{"compound": "fluorite-type PtAl2", "space_group": "Fm-3m", "method": "AM05", "C44 [GPa]": 46.50}
{"compound": "TaHf2N3", "space_group": "P-6m2, #187", "method": "PBEsol", "volume per atom [Å^3/atom]": 11.3}
{"compound": "rock-salt YN", "space_group": "Fm-3m", "system": "+1.6% uniaxial strain along [110], other dimensions held", "method": "PET-OMat-S+D3(BJ) (machine-learned potential)", "softest optical mode frequency at q = 0 (negative if unstable) [cm⁻¹]": 156.7}
{"compound": "Mg2Ni3Ga", "space_group": "R-3m, #166", "system": "+4.5% [1-100] uniaxial strain", "method": "LDA", "volume per atom [Å^3/atom]": 13.3}
{"compound": "ordered PbSi0.5Ge1.5", "space_group": "P3m1, #156", "method": "r2SCAN", "volume per atom [Å^3/atom]": 28.0}
{"compound": "LaFeO3", "space_group": "Pm-3m, #221", "method": "PBEsol", "volume per atom [Å^3/atom]": 11.1, "measured": "LaFeO3 (Pnma): volume 12.14 Å³/atom (275 K, diffraction)"}
{"compound": "Bi4PO4I", "space_group": "C2/m, #12", "system": "under biaxial strain of -2% in the (010) plane", "method": "PBEsol", "ΔE vs. the undeformed cell [meV/atom]": 5.549, "mean in-plane stress σ∥ (positive = tensile) [GPa]": -2.282}
{"compound": "In5GaAs6", "space_group": "Cm, #8", "system": "under biaxial strain of +1.2% in the (001) plane", "method": "PBE", "volume per atom [Å^3/atom]": 29.1}
{"compound": "TiMoN2O2", "space_group": "C2/m, #12", "system": "under biaxial strain of +0.5% in the (010) plane", "method": "GLLB-SC", "calculated Eg (direct) [eV]": 2.998}
{"compound": "GaInNAs", "space_group": "P3m1, #156", "method": "PBEsol", "enthalpy of formation [eV atom⁻¹]": -0.11}
{"compound": "Pd2Cu3", "space_group": "P4/mmm, #123", "method": "PET-OMat-S (machine-learned potential)", "volume per atom [Å^3/atom]": 13.3}
{"compound": "HfCr2N3", "space_group": "I4/mmm, #139", "method": "WC", "net magnetization [μB/atom]": 0.88}
{"compound": "MnBi2Te4", "space_group": "R-3m, #166", "system": "+4.5% [11-20] uniaxial strain", "method": "PET-OMat-S+D3(BJ) (machine-learned potential)", "remark": "not the ground state", "ΔE vs. the undeformed cell [meV/atom]": 7.834, "axial stress under uniaxial loading (tensile positive) [GPa]": 1.830}
{"compound": "Ba2SrTi3O9", "space_group": "P4mm, #99", "system": "under biaxial strain of -1.5% in the (100) plane", "method": "PBEsol", "c-axis lattice parameter [angstrom]": 11.83, "density ρ [g/cm3]": 5.906, "avg. NN distance rNN [angstrom]": 2.084, "shortest bond length from Ba to its first coordination sphere [angstrom]": 2.762, "longest Ba–neighbour distance in the first coordination sphere [angstrom]": 2.872, "relative change in the (100) interplanar spacing [%]": 1.018}
{"compound": "CuGaCr2Se6", "space_group": "R3", "method": "PBEsol", "enthalpy of formation [eV atom⁻¹]": -0.36}
{"compound": "HfMo2Si6", "space_group": "C222, #21", "method": "PBEsol", "volume per atom [Å^3/atom]": 14.1}
{"compound": "Li2RhAl", "space_group": "F-43m, #216", "system": "+3.6% [110] uniaxial strain", "method": "vdW-DF", "remark": "doubtful", "ΔE vs. the undeformed cell [meV/atom]": 5.797}
{"compound": "ordered In0.5Ga1.5O3", "space_group": "Cm, #8", "system": "under biaxial strain of +0.5% in the (001) plane", "method": "PBE", "a-axis lattice constant [angstrom]": 12.87, "unit-cell edge length b [angstrom]": 3.193, "c-axis lattice parameter [angstrom]": 5.993, "density ρ [g/cm3]": 5.810, "avg. NN distance rNN [angstrom]": 1.912, "shortest bond length from Ga to its first coordination sphere [angstrom]": 1.844}
{"compound": "Ge2SiN4", "space_group": "Pm, #6", "method": "LDA", "a-axis lattice constant [angstrom]": 7.847, "unit-cell edge length b [angstrom]": 3.005, "c-axis lattice parameter [angstrom]": 7.857, "density ρ [g/cm3]": 4.739, "avg. NN distance rNN [angstrom]": 1.773, "cell angle beta (conventional cell) [degrees]": 119.8}
{"compound": "K2SeBr6", "space_group": "Fm-3m, #225", "system": "+1% (001) biaxial strain, out-of-plane dimension fixed", "method": "PBEsol", "calculated Eg (direct) [eV]": 1.925}
{"compound": "ordered Zr0.75Hf0.25O2", "space_group": "Amm2, #38", "method": "PW91", "remark": "doubtful: it includes the strain energy of another functional's geometry", "enthalpy of formation [eV atom⁻¹]": -3.64}
{"compound": "ordered Sn0.75Si0.25", "space_group": "P-4m2, #115", "system": "-0.8% [110] uniaxial strain", "method": "PBEsol", "calculated band gap [eV]": 0.00}
{"compound": "Ge2SSe", "space_group": "R-3m", "method": "LDA", "Hill-averaged shear modulus GH [GPa]": 54.34, "Young's modulus (Voigt–Reuss–Hill average) [GPa]": 130.4, "C11 [GPa]": 140.8, "C12 [GPa]": 29.19, "C13 [GPa]": 47.87, "C33 [GPa]": 120.3}
{"compound": "cubic BaTiO3", "space_group": "Pm-3m, #221", "system": "at 2 GPa", "method": "PBE", "a-axis lattice constant [angstrom]": 4.017, "density ρ [g/cm3]": 5.974, "avg. NN distance rNN [angstrom]": 2.175, "shortest bond length from Ba to its first coordination sphere [angstrom]": 2.840, "longest Ba–neighbour distance in the first coordination sphere [angstrom]": 2.840, "relative change in volume ΔV/V0 [%]": -1.197, "measured": "BaTiO3 (cubic perovskite, Pm-3m) at ambient pressure: a = 4.01 Å (just above 120 C); BaTiO3 (cubic, Pm-3m) at ambient pressure: density 6.02 g/cm³"}
{"compound": "ScGaAl2N4", "space_group": "Pm, #6", "system": "applied [001]–[010] shear of +3.6%", "method": "PBE", "ΔE vs. the undeformed cell [meV/atom]": 3.498, "shear stress component [GPa]": 2.621}
{"compound": "Cu2CoSnSe4", "space_group": "Fmm2, #42", "system": "at 4.5 GPa", "method": "r2SCAN", "electronic DOS in a window of about ±0.4 eV centered on the Fermi energy [states/eV per atom]": 0.201, "largest single-site spin moment (m_max) [μ_B]": 2.097}
{"compound": "InGaAlAs3", "space_group": "P3m1, #156", "method": "PBE", "volume per atom [Å^3/atom]": 25.6}
{"compound": "Sn5Si", "space_group": "P-3m1, #164", "method": "GFN1-xTB (tight binding)", "C44 [GPa]": 17.34, "polycrystalline Poisson's ratio ν (Hill average)": 0.377, "calculated Vickers hardness (empirical relation) [GPa]": 2.350, "longitudinal sound velocity vl (polycrystalline) [km/s]": 3.822, "polycrystalline transverse sound velocity [km/s]": 1.699, "Debye temperature derived from elastic moduli [K]": 180.0}
{"compound": "KLaSiS4", "space_group": "P2_1/m, #11", "system": "under biaxial strain of +2.4% in the (001) plane", "method": "PBEsol", "ΔE vs. the undeformed cell [meV/atom]": 5.301, "mean in-plane stress σ∥ (positive = tensile) [GPa]": 1.429}
{"compound": "Mg3Cu5", "space_group": "C222, #21", "system": "+2% [001] uniaxial strain", "method": "PET-MAD-S 1.6 (machine-learned potential)", "volume per atom [Å^3/atom]": 14.1}
{"compound": "AgBi2Au", "space_group": "Cmmm, #65", "system": "constrained to the AgIn2Au lattice", "method": "PBE", "electronic DOS in a window of about ±0.2 eV centered on the Fermi energy [states/eV per atom]": 0.363, "average electron speed at the Fermi level [10⁵ m/s]": 12.22}
{"compound": "cation-ordered wurtzite Zn3WN4", "method": "PBEsol", "me* [m_0]": 0.78}